{"formula": "(10-10)-oriented wurtzite GaP surface", "sg": "P63mc", "case": "6.7 Å thick layer", "experiment": "GaP (P63mc): band gap 2.19 eV (nanostructure, film, 10 K, photoluminescence excitation)", "xc": "HSE06@PBE", "theoretical VBM–CBM gap [eV]": 2.27}
{"formula": "(010)-oriented RbAlO2 surface", "sg": "Pna21", "case": "11.9 Å thick layer", "xc": "DFT (PBE)", "mean NN distance [Å]": 2.027, "height difference between the highest and lowest nuclei in the film [Å]": 11.10, "minimum interatomic distance [Å]": 1.682}
{"formula": "MnVO4", "case": "(100)-oriented film, ~10 Å slab cut parallel to {110} of the tetragonal parent structure, with S occupying the outermost O sites", "xc": "DFT (PBE)", "electronic DOS in a window of about ±0.2 eV centered on the Fermi energy [states/eV per atom]": 0.270, "DOS spin polarization near EF [%]": 64.16, "highest spin moment of any atom [μB]": 3.577}
{"formula": "(0001)-oriented Nb2Mn surface", "sg": "P-3m1", "case": "8.5 Å thick layer", "xc": "DFT (PBEsol)", "remark": "doubtful", "work function Φ [eV]": 3.20}
{"formula": "MgO", "case": "V_O^{×}, 32-atom supercell", "xc": "DFT (PBEsol)", "average outward breathing displacement of the defect's nearest neighbours [Å]": 0.013, "maximum displacement of a host atom from its unrelaxed position [Å]": 0.013}
{"formula": "Ba3SrS6", "sg": "Imm2", "xc": "PET-OMat-S+D3(BJ) (machine-learned potential)", "cell volume per atom [Å^3/atom]": 27.4}
{"formula": "WMo2S3Se3", "sg": "Cm", "xc": "HSE06@PBE", "theoretical VBM–CBM gap [eV]": 1.22}
{"formula": "In3NP2", "sg": "P3m1", "case": "S_N, 1 in every 4 substituted", "xc": "PET-MAD-S 1.6 (machine-learned potential)", "energy of substitution [eV]": -2.27}